Simulation summary

MgC2 [P42/mnm], -0.8% biaxial strain in the (110) plane | DFT (r2SCAN) (remark: without LO-TO splitting) | maximum zone-center phonon frequency (no LO-TO splitting): 1992 cm^-1
AuCa2 [Cmce] | DFT (r2SCAN) (remark: without LO-TO splitting) | maximum zone-center phonon frequency (no LO-TO splitting): 175 cm^-1
2H beta-gallium(II) selenide | PBEsol+D3(BJ) (remark: without LO-TO splitting) | maximum zone-center phonon frequency (no LO-TO splitting): 314 cm^-1; vs measured: highest zone-centre phonon 306.4 cm⁻¹ (hexagonal layered (beta), single crystal, Raman scattering)
Ni5Si [Cmmm] | DFT (r2SCAN) (remark: without LO-TO splitting) | maximum zone-center phonon frequency (no LO-TO splitting): 333 cm^-1
InZr4GeN2 [P-6m2] | DFT (PBEsol) (remark: without LO-TO splitting) | maximum zone-center phonon frequency (no LO-TO splitting): 532 cm^-1
Ga7N2P2As3 [R3m], +1.5% biaxial strain in the (0001) plane | DFT (r2SCAN) (remark: without LO-TO splitting) | maximum zone-center phonon frequency (no LO-TO splitting): 594 cm^-1
Pb2SnSe3 [P-3m1] | DFT (PBEsol) (remark: without LO-TO splitting) | maximum zone-center phonon frequency (no LO-TO splitting): 154 cm^-1
Ni2ReTi3 [P4/mmm] | PET-OMat-S (machine-learned potential) (remark: without LO-TO splitting) | maximum zone-center phonon frequency (no LO-TO splitting): 316 cm^-1
disodium acetylide [P-62m] | DFT (r2SCAN) (remark: without LO-TO splitting) | maximum zone-center phonon frequency (no LO-TO splitting): 1921 cm^-1; vs measured: NaC (I41/acd): highest zone-centre phonon 1845 cm⁻¹ (powder, Raman)
InLiCs2Cl6 [P-3m1] | DFT (PBEsol) (remark: without LO-TO splitting) | maximum zone-center phonon frequency (no LO-TO splitting): 341 cm^-1; vs measured: InLiCs2Cl6 (R-3m): highest zone-centre phonon 321 cm⁻¹ (powder, Raman)
Ba3P2O8 [R-3m], +4.5% shear strain between [1-100] and [11-20] | DFT (PBEsol) (remark: without LO-TO splitting) | maximum zone-center phonon frequency (no LO-TO splitting): 1022 cm^-1; vs measured: unstrained Ba3P2O8 (R-3m): highest zone-centre phonon 1043 cm⁻¹ (powder, Raman)
AlInBSb3 [P3m1] | DFT (LDA) (remark: without LO-TO splitting) | maximum zone-center phonon frequency (no LO-TO splitting): 536 cm^-1
BiZn2Sr2SbF2 [P4mm] | DFT (PBEsol) (remark: without LO-TO splitting) | maximum zone-center phonon frequency (no LO-TO splitting): 253 cm^-1
Ni4W [R-3m], using the WPd4 cell parameters | DFT (PBEsol) (remark: without LO-TO splitting) | maximum zone-center phonon frequency (no LO-TO splitting): 134 cm^-1
SnZrHfS6 [Cm] | PET-MAD-S 1.6+D3(BJ) (machine-learned potential) (remark: without LO-TO splitting) | maximum zone-center phonon frequency (no LO-TO splitting): 340 cm^-1
ZrSr6O8 [Fm-3m] | DFT (PBEsol) (remark: without LO-TO splitting) | maximum zone-center phonon frequency (no LO-TO splitting): 562 cm^-1
NiSn3N [Cmcm] | DFT (r2SCAN) (remark: without LO-TO splitting) | maximum zone-center phonon frequency (no LO-TO splitting): 308 cm^-1
Rb3NaAuICl2 [Pm], +2.25% shear strain between [100] and [010] | PET-OMAD-S (machine-learned potential) (remark: without LO-TO splitting) | maximum zone-center phonon frequency (no LO-TO splitting): 147 cm^-1
RhW [Pmma] | PET-OMat-S (machine-learned potential) (remark: without LO-TO splitting) | maximum zone-center phonon frequency (no LO-TO splitting): 209 cm^-1
ordered AlP0.4As0.2Sb0.4 [R3m], using the Ga5P2AsSb2 cell parameters | DFT (PBEsol) (remark: without LO-TO splitting) | maximum zone-center phonon frequency (no LO-TO splitting): 440 cm^-1
ordered Ga0.2Al0.8Sb [Imm2] | DFT (PBEsol) (remark: without LO-TO splitting) | maximum zone-center phonon frequency (no LO-TO splitting): 317 cm^-1
BaPdLiGa [R3m] | DFT (r2SCAN) (remark: without LO-TO splitting) | maximum zone-center phonon frequency (no LO-TO splitting): 370 cm^-1
KGeTaO5 [C2/c] | MACE-MPA-0 (machine-learned potential) (remark: without LO-TO splitting) | maximum zone-center phonon frequency (no LO-TO splitting): 898 cm^-1
NaScPb2O6 [R3], +1% biaxial strain in the (10-10) plane, other dimensions held | DFT (r2SCAN) (remark: without LO-TO splitting) | maximum zone-center phonon frequency (no LO-TO splitting): 573 cm^-1